Simulation summary

## rock salt PbTe
r2SCAN0 results
elastic constant C33: 119 GPa
elastic constant C44: 16.5 GPa
elastic constant C66: 16.5 GPa
experiment: C44 13.43 GPa (rock salt, 300 K)

## Cs2CuCl4 (Pnma)
revPBE+D3 results
elastic constant C33: 20.0 GPa
elastic constant C44: 1.4 GPa
elastic constant C66: 3.4 GPa

## LiN3 (C2/m)
AM05 results
elastic constant C33: 137 GPa
elastic constant C44: 1.4 GPa
elastic constant C66: 15.1 GPa

## rhodochrosite (MnCO3) (R-3c)
DFT (LDA) results
elastic constant C33: 135 GPa
elastic constant C44: 47.8 GPa
elastic constant C66: 68.2 GPa
experiment: C33 133 GPa (Brillouin scattering), C44 44.5 GPa (Brillouin scattering), C66 66 GPa (Brillouin scattering)

## half-Heusler TiNiSn (F-43m)
DFT (r2SCAN) results
elastic constant C33: 247 GPa
elastic constant C44: 73.0 GPa
elastic constant C66: 73.0 GPa

## orthorhombic CaZrO3
revPBE+D3 results
elastic constant C33: 250 GPa
elastic constant C44: 80.8 GPa
elastic constant C66: 91.3 GPa

## BeTe (F-43m)
r2SCAN0 results
elastic constant C33: 106 GPa
elastic constant C44: 55.1 GPa
elastic constant C66: 55.1 GPa

## hcp Ho
r2SCAN+D3 results
elastic constant C33: 90.6 GPa
elastic constant C44: 29.9 GPa
elastic constant C66: 29.4 GPa
experiment: C33 77.6 GPa (hcp, single crystal, 300 K), C44 25.7 GPa (hcp, single crystal, 300 K)